- ordered In0.75Ga0.25Te0.875S0.125 (Amm2, #38): DFT-HSE06 calculated minimum direct energy gap 0.370 eV
- AlB2-type hafnium diboride: AM05 volume per atom 9.7 Å³ per atom; vs lab value: volume = 9.90 Å³/atom (diffraction)
- ordered InAs0.25Sb0.75 (P-4m2, #115): PBE+D3(BJ) lowest zone-center optical phonon frequency (negative if imaginary) 36.37 1/cm
- ordered SnS0.5Se1.5 (C2/m, #12): PBE+D3(BJ) ΔE_f -0.40 eV per atom